DFT results

Calculations on solid Ti(C5H10NO2)4 (C5H10NO2 has SMILES CCN(CC)C(=O)[O-]) (molecular crystal, space group P21/c, 4 formula units per primitive cell, an ordered model of a disordered crystal) with rev-vdW-DF2 yield a ρ of 1.326 g/cm³ and a length of the unique-axis lattice vector of 11.629 Å.
Calculations on aniline adsorbed on bare amorphous HfO2 (1.19 nm² cell) with optB88-vdW//r2SCAN+rVV10 (remark: not checked against measurements; one patch of a glass that a learned potential made) yield a molecular E_ads, negative for exothermic adsorption of -2.08 eV.
Calculations on GeCl₄ adsorbed on Si(100)-(2×1) with one OH and one H per dimer, all OH on the same side of the row (coverage 0.85 per nm², reacted: split into GeCl3 (on Si) and Cl (on Si), 1 Ge-Cl bond opened) with r2SCAN+rVV10 (remark: not checked against measurements; the clean slab may have lower forms; other products may be lower) yield an energy of reactive adsorption from the gas phase, negative for exothermic adsorption of -1.37 eV.
With r2SCAN+rVV10, we obtain for the reaction O-H* + Ru(EtCp)(dmpd) → O-Ru(dmpd)* + EtCpH (Ru(EtCp)(dmpd) = (2,4-dimethylpentadienyl)(ethylcyclopentadienyl)ruthenium) on methylated amorphous SiO2 (a model of SiOCH), with 2.8 Si-CH3 and 1.4 OH per nm² (1.45 nm² cell) (remark: one patch of a glass that a learned potential made; the slab may have a lower form) a dTS(H–C) of the bond formed in the reaction of 1.16 Å, a dTS(Ru–O) of the bond formed in the reaction of 2.96 Å, an O–H separation at the saddle point for the bond that breaks of 1.79 Å and a lower limit on the imaginary-mode wavenumber at the TS of 198 cm-1.
As measured, TiSi2 (Fddd) has a = 4.8, b = 8.268, c = 8.552 Å (diffraction, on the paper's own axes). With r2SCAN, we obtain for C54-TiSi₂ (axes a < b < c) a lattice parameter a of 4.779 Å, a b-axis lattice constant of 8.228 Å and a cell length c of 8.521 Å.
With DD-RSH-CAM, we obtain for Al incorporated on the Li sublattice in ferroelectric LiTaO₃ (remark: a further charge may be stable) a highest stable charge state of 2 e and a lowest stable net charge of 0.00 e.
With a collision-limit estimate on r2SCAN-D4//PBE0-D3(BJ), we obtain for the gas-phase reaction ZrCl4(PH3) → ZrCl4 + PH3 (remark: not checked against measurements; at the collision or kT/h limit) an upper bound on log10(k∞/s⁻¹) at 300 °C of 13.1.
With r2SCAN + defect scattering theory, we obtain for substitutional Au in cubic Rh [No. 225] a residual resistivity per atomic percent in the dilute limit of 1.42 μΩ cm per at.%.
Calculations on an O atom (bonded to 1 In and 2 Zn; 2.73 Å from the defect) at interstitial H (charge -1; as H on metal; nearest metals In at 1.9 Å, In at 2.0 Å, In at 2.7 Å, Zn at 2.9 Å and In at 3.2 Å) in amorphous In-Ga-Zn oxide (In:Ga:Zn = 3:1:1) with r2SCAN (remark: not checked against measurements; a learned potential made the glass; usually not the lowest form at this charge; includes a lasting rearrangement of the glass; without the cell's charged background, about 0.2 eV higher per unit of positive charge; with the core hole its sign may differ) yield an initial-state O 1s core-level binding energy shift relative to the O average in the defect-free film of -0.71 eV and an initial-state O 1s core-level binding energy shift relative to the same atom in the defect-free structure of -0.13 eV.
With ωB97M-V//PBE0-D3(BJ), we obtain for the gas-phase reaction Al(CH3CH(CH2)CH3)2Cl → Al(CH3CH(CH2)CH3)(CH3CHCH2)Cl + CH3 (remark: not checked against measurements) a ΔrH(298 K) of 326.3 kJ/mol.
With r2SCAN, we obtain for fcc Rh(111) leads across roughly 15 Å of liquid-quenched TaN (the lowest in energy of 3 small samples, listed from the bottom up, close-packed rows parallel, the two leads aligned) (remark: this method missed its lab check; a learned potential made the glass; it has moments that may be an artifact) a W_sep,rigid at the weakest cut of 3.50 J m-2, a W_sep (relaxed) at the weakest rigid cut of 3.30 J m-2, a rigid-cut work of separation, lower Rh/TaN of 5.80 J m-2 and a rigid work of adhesion of the TaN/top Rh interface of 6.11 J m-2.
With LDA, we obtain for polar orthorhombic (Pca21) HfO₂ with Y on 6.25% of the cation sites and Ta on 6.25% of the cation sites ((001) film at +2% biaxial strain, one quasi-random Hf28Y2Ta2O64 cell, single domain, axis 1 the long one and 3 along the polarization as counted from fluorite) (remark: not checked against measurements) a piezoelectric modulus e33 of -2.08 C/m2, a piezoelectric modulus e31 of -2.34 C/m2, a piezoelectric modulus e32 of -1.63 C/m2, a piezoelectric modulus e15 of -0.44 C/m2 and a piezoelectric modulus e24 of 0.56 C/m2.